DFT results

According to PBE, RbFeTe₂ (#15) (ε_biax = +1.5% in the (100) plane, all other strains zero) has a mean NN distance of 2.864 angstrom, a smallest first-neighbour distance of rubidium of 3.798 angstrom and a longest Rb bond length in the first coordination shell of 3.985 angstrom.
According to EAM (force field), Mo12Pt2AgAl (P2/m) (-3% biaxial strain in the (010) plane, other dimensions held) has an E_strained − E_unstrained of 53.63 meV atom⁻¹ and an average in-plane stress (σxx + σyy)/2 (tensile > 0) of -18.65 GPa.
According to PBEsol, AlNO₄ (#82) has a ΔEf of -1.15 eV atom⁻¹.
According to LDA, TbNiSb (F-43m) has a cell volume per atom of 20.0 Å³ per atom. Experiment gives TbNiSb (F-43m) a volume of 21.11 Å³/atom (diffraction).
According to r²SCAN+D4, Al₃B₅As₈ (#8) (ε_biax = +2% in the (010) plane, all other strains zero) has a DOS within ~0.4 eV of EF of 0.086 states/eV per atom.
According to PET-OMAD-S (machine-learned potential), LiTl₂InF₆ (#225) (+1% axial strain in the [001] direction) has an E_strained − E_unstrained of 0.129 meV atom⁻¹ and a σ (uniaxial, tension positive) of 0.273 GPa.
At the PBEsol level, dhcp Cu shows an a of 2.517 angstrom, a c-axis lattice parameter of 8.275 angstrom, a volumetric mass density of 9.299 g/cm3 and a mean NN distance of 2.517 angstrom. Measurements on Cu (cubic, Fm-3m) find a density of 8.96 g/cm³ (298 K).
At the PBEsol level, half-Heusler TiPtGe shows a Hill shear modulus of 64.63 GPa, a Young's modulus (Voigt–Reuss–Hill average) of 171.9 GPa, a single-crystal elastic constant C11 of 224.8 GPa, a single-crystal elastic constant C12 of 140.3 GPa and a single-crystal elastic constant C44 of 85.95 GPa.
At the PBE+D3 level, rock salt LuS (#225) shows a DOS within ~0.2 eV of EF of 0.409 states/eV per atom, a mean Fermi velocity ⟨vF⟩ of 9.488 10⁵ m/s, a Hill shear modulus of 47.18 GPa, a Young's modulus (Voigt–Reuss–Hill average) of 123.6 GPa, a single-crystal elastic constant C11 of 279.6 GPa and a single-crystal elastic constant C12 of 22.98 GPa.
According to r²SCAN, Ca₂InNiO₅ (#46) has a net spin moment of 0.11 μB/atom.
According to PBEsol, a free-standing 2D crystal of VS₂ has an a of 3.123 angstrom, a mean NN distance of 2.334 angstrom, a thickness d from the bottommost to the topmost atom of 2.965 angstrom, a smallest first-neighbour distance of sulfur of 2.334 angstrom and a longest S bond length in the first coordination shell of 2.334 angstrom.
According to HSE06@PBE, a sheet of Sb2Se3 has an ionization energy of 5.35 eV.